formula & symmetry & system & experiment & theory & result \\
\hline
TaMnCo2Sb2 & I-42d & - & - & the study of a magnetic slab (r²SCAN) & increase in the most magnetic element's local moment at the surface 0.06 μB \\
SrLaIn$_2$As$_3$ & P3m1, trigonal & - & - & r²SCAN+rVV10 & magnetic moment per atom 0.00 Bohr magnetons per atom \\
Ba8Bi3SbSe2 & C2 & - & - & r²SCAN & density 5.84 g cm⁻³; formation energy with respect to competing phases 4 meV atom⁻¹; E$_{coh}$ per atom 3.74 eV/atom \\
Cu$_2$GaAlTe$_4$ & I$\bar{4}$, tetragonal & - & Cu2GaAlTe4 (alloy, I-42d): band gap 1.42 eV (nanostructure) & HSE06 & calculated minimum direct band gap 1.71 eV \\
Hf$_7$Te$_8$ & P4mm, tetragonal & - & - & r²SCAN+D4 & density 9.29 g cm⁻³; formation energy with respect to competing phases 45 meV atom⁻¹; electronic density of states at the Fermi level N(E$_F$) 0.22 per eV per atom \\
(112)-oriented Fe$_4$GaAl$_3$ surface & Pmmm, orthorhombic & - & - & r²SCAN & surface energy 1.54 J/m2 \\
ruthenium oxide & Pnma, orthorhombic & - & RuO2 (rutile, P42/mnm): bulk modulus 270 GPa (K' assumed 4) & r²SCAN+rVV10 & compression modulus 111 GPa \\
TaNi$_5$Te$_2$ & I4/mmm, tetragonal & - & - & r²SCAN+D4 & layer exfoliation energy 29.3 meV/Å²; exfoliation energy E$_{exf}$ (dispersion term omitted) 11.0 meV/Å² \\
Ba3AgCdS3F3 & C222 & - & - & G0W0 with spin-orbit coupling & calculated E$_g$ 3.55 eV \\
TiRh3Al2 & P-3m1 & - & - & r²SCAN & magnetic moment per atom 0.00 Bohr magnetons per atom \\
BaLu$_2$S$_4$ & Pnma, orthorhombic & - & density 5.99 g/cm³ (CaFe2O4 type, X-ray density) & r²SCAN+rVV10 & density 5.98 g cm⁻³; formation energy with respect to competing phases -90 meV atom⁻¹; E$_{coh}$ per atom 5.82 eV/atom \\
W2Al3Si & C2221 & - & - & r²SCAN & heat of formation -0.17 eV/atom \\
tungstic oxide & R3c, rhombohedral & - & WO3 (P21/c): band gap 2.62 eV & r²SCAN & calculated E$_g$ 2.64 eV \\
Ba$_3$PdO$_4$ & Pmmm, orthorhombic & - & - & r²SCAN & compression modulus 90 GPa \\
Bi$_{13}$O$_{20}$ & R3, rhombohedral & - & - & r²SCAN & heat of formation -1.25 eV/atom \\
KBa$_{11}$Mn$_{23}$BP$_{24}$ & Cm, monoclinic & - & - & r²SCANh & volume per atom 21.8 Å³ per atom \\
Hf$_3$PbB & Pm$\bar{3}$m, cubic & - & - & r²SCAN & compression modulus 127 GPa \\
NaTl$_5$Sr$_9$O$_{12}$ & P31m, trigonal & - & - & derived from HSE06, and from the study of doping limits (r²SCAN+rVV10, against HSE06's band edges) & doping-limit window width 0.83 eV \\
Ca$_2$MgTeO$_6$ & P2$_1$/c, monoclinic & - & - & r²SCAN, at 300 K with vibrations & mean atomic volume at T = 300 K (r²SCAN, lattice vibrations included) 11.83 Å³ per atom \\
Cs$_3$InO$_3$ & Cmce, orthorhombic & - & - & HSE06 & volume per atom 25.1 Å³ per atom \\
chalcopyrite zinc germanium arsenide & - & - & - & r²SCAN & modulus of rigidity 44 GPa; modulus of elasticity in tension 109 GPa \\
BaIr$_2$Al$_9$ & P6/mmm, hexagonal & - & - & r²SCAN & heat of formation -0.62 eV/atom \\
Nb2Mo3Ni7P11S2 & P3m1 & - & - & r²SCAN & volume per atom 14.0 Å³ per atom \\
(100)-oriented rock-salt hafnium mononitride surface & Fm$\bar{3}$m, cubic & slab: large & - & RPBE & RPBE ΔE$_{ads}$(*H) -0.41 eV \\